{"compound": "kesterite-type ZnCu₂GeTe₄", "system": "-1.5% biaxial strain in (001), no Poisson relaxation", "method": "DFT (PBEsol)", "lowest optical phonon at the zone centre (negative if imaginary) [cm⁻¹]": 49.70}
{"compound": "Tl₂BaS₂Se₂", "space_group": "#66", "method": "LAK", "remark": "doubtful: it includes the strain energy of another functional's geometry", "formation energy [eV per atom]": -0.85}
{"compound": "ZnMoO4", "space_group": "P21/c", "experimental value": "ZnMoO4 (P-1): formation enthalpy = -1139.7 kJ/mol, or -1.9687 eV/atom", "method": "DFT (PBEsol)", "formation energy [eV per atom]": -1.82}
{"compound": "WMoSe₂Te₂", "space_group": "#156", "method": "r2SCAN+rVV10", "lowest optical phonon at the zone centre (negative if imaginary) [cm⁻¹]": 22.70}
{"compound": "AlIn₂PAs₂", "space_group": "#8", "method": "r2SCAN+D3(BJ)", "volume [Å³ per atom]": 25.3}
{"compound": "InAuPd", "space_group": "#74", "method": "OFR2", "formation energy [eV per atom]": -0.33}
{"compound": "AlIrHfMg", "space_group": "#216", "method": "PET-MAD-S 1.6 (machine-learned potential)", "shear modulus (Hill average) [GPa]": 59.49, "Young's modulus (Hill average) [GPa]": 156.3, "elastic constant C11 [GPa]": 178.9, "elastic constant C12 [GPa]": 120.0, "elastic constant C44 [GPa]": 94.88, "Poisson's ratio (Hill average)": 0.314}
{"compound": "K2CaH3F", "space_group": "Immm", "method": "DFT-LDA", "hole mass (harmonic mean over directions) [m_e]": 1.339}
{"compound": "InGeTe₃", "space_group": "#148", "method": "DFT-LDA", "volume [Å³ per atom]": 30.3}
{"compound": "ZnLiZr₂Sc₈", "space_group": "#139", "method": "DFT (r2SCAN)", "density of states within about 0.4 eV of the Fermi level [states/eV per atom]": 1.276}
{"compound": "In2S2BrI", "space_group": "Pmm2", "method": "HSE06+D3(BJ)", "volume [Å³ per atom]": 27.1}
{"compound": "RuRb₂O₂Cl₄", "space_group": "#139", "system": "lattice fixed to that of Cs₂RuO₂Cl₄", "method": "DFT (r2SCAN)", "remark": "without LO-TO splitting", "highest zone-center phonon frequency [cm⁻¹]": 911}
{"compound": "KAuSe2", "space_group": "P4/mbm", "system": "-2% biaxial strain in the (100) plane", "method": "DFT (PBEsol)", "remark": "doubtful", "static dielectric constant": 10.9}
{"compound": "ordered Si₀.₅Ge₀.₅", "space_group": "#156", "system": "+4.5% biaxial strain parallel to (0001)", "experimental value": "Si0.5Ge0.5 (diamond-type random alloy, Fd-3m): highest zone-centre phonon = 490 cm⁻¹ (film, 300 K, Raman scattering)", "method": "rVV10+SOC", "remark": "without LO-TO splitting", "highest zone-center phonon frequency [cm⁻¹]": 369}
{"compound": "BaCa₂Te₃", "space_group": "#164", "method": "DFT (r2SCAN)", "mean electron effective mass [electron masses]": 0.38}
{"compound": "Cu3Au-type MnNi₃", "experimental value": "saturation moment per atom = 1.02 μB (atomically ordered)", "method": "DFT-LDA", "net magnetic moment [μB per atom]": 1.01}
{"compound": "AuMoHf₂", "space_group": "#123", "method": "TPSS", "formation energy [eV per atom]": -0.38}
{"compound": "ordered AlSb₀.₅As₀.₅", "space_group": "#115", "method": "RPA@r2SCAN", "energy of mixing from AlAs and AlSb in the F-43m structure [meV/atom]": 28.48}
{"compound": "Ir₇Ni", "space_group": "#225", "method": "DFT (r2SCAN)", "lattice constant a [Å]": 7.633, "density [g/cm³]": 20.97, "mean distance to the nearest neighbour [Å]": 2.699}
{"compound": "GeSc₂STe₃", "space_group": "#160", "system": "+1% biaxial strain in (0001), no Poisson relaxation", "method": "rev-vdW-DF2", "density of states within about 0.2 eV of the Fermi level [states/eV per atom]": 0.271}
{"compound": "Zr₄HfS₃Se₇", "space_group": "#156", "system": "[11-20] axis strained uniaxially by +3%", "method": "r2SCAN+D3(BJ)", "volume [Å³ per atom]": 25.1}
{"compound": "Sc₂Sb₂S₃Te₃", "space_group": "#166", "method": "TM", "calculated band gap [eV]": 0.00}
{"compound": "In3AlP3As", "space_group": "Amm2", "method": "hybrid DFT (HSE06)", "formation energy [eV per atom]": -0.42}
{"compound": "GeNb₂GaSb₂", "space_group": "#115", "method": "optB88-vdW", "density of states within about 0.4 eV of the Fermi level [states/eV per atom]": 0.375}
{"compound": "Al₄PtSi", "space_group": "#123", "method": "AM05", "density of states within about 0.2 eV of the Fermi level [states/eV per atom]": 0.270}
{"compound": "CsKIn2Pb2", "space_group": "P4mm", "method": "HISS", "volume [Å³ per atom]": 38.3}
{"compound": "PdTiGe", "space_group": "#187", "experimental value": "PdTiGe (P-62m): volume = 15.52 Å³/atom (293 K, diffraction)", "method": "TPSS", "volume [Å³ per atom]": 15.3}
{"compound": "HgBaNaSb", "space_group": "#216", "method": "WC", "mean electron effective mass [electron masses]": 0.19}
{"compound": "Zr6GaSi", "space_group": "P-6m2", "method": "PET-OMat-S (machine-learned potential)", "formation energy [eV per atom]": -0.33}
{"compound": "Al₂GaP₂Sb", "space_group": "#119", "method": "DFT-LDA", "mean electron effective mass [electron masses]": 0.34}
{"compound": "rock-salt PbSe", "space_group": "Fm-3m", "system": "+1.5% shear strain between [110] and [001]", "method": "DFT (PBEsol)", "energy relative to the unstrained cell [meV/atom]": 0.347, "shear stress [GPa]": 0.263}
{"compound": "MoS2", "space_group": "P-6m2", "method": "PBEsol+DMFT", "largest lasting moment of a d shell in the paramagnet [μB]": 0.026, "largest instantaneous moment of a d shell [μB]": 1.726}